Crystal, Space group, System, experiment, Theory, Remark, Result
HfGeO4, I41/a, "(001) surface, 7.8 Å thick film", -, DFT-LDA, -, calculated energy gap 3.61 eV
Sr3GaN3, P63/m, "(0001) surface, 8.1 Å film", -, DFT (PBE), -, EA 2.65 eV
BN, -, "slab model of the (110) surface, ≈9 Å thick, B → Al substitution at the outermost B sites", -, DFT (PBE), -, ionization energy 2.81 eV
CuAg, P4/nmm, "(110) surface, 4.0 Å thick film", -, EAM (force field), -, surface energy per unit area 1.23 J m⁻²
TiHfSi2, P21/m, "(010) surface, 9.2 Å thick film", -, DFT-LDA, -, electronic DOS in a window of about ±0.2 eV centered on the Fermi energy 0.485 states/eV per atom
4H-GaSe, -, -, volume = 24.41 Å³/atom (diffraction), PBE+D3(BJ), -, average volume per atom 24.6 Å3/atom
InAl2Ga3Sb6, Cm, -, -, r2SCAN meta-GGA, "doubtful: the cells may differ in a second way, such as a distortion that only some of them made, so their differences needn't come from the stated change", average volume per atom 24.3 Å3/atom
NbTaPdS6, -, "neutral Pd-on-S antisite defect (site 1 of 6) in a sheet, 27 atoms per supercell", -, DFT (PBE), -, separation of the outermost nuclei along the surface normal 3.743 Å; average outward displacement of the defect's nearest neighbors 0.055 Å; greatest distance moved by any host atom 0.097 Å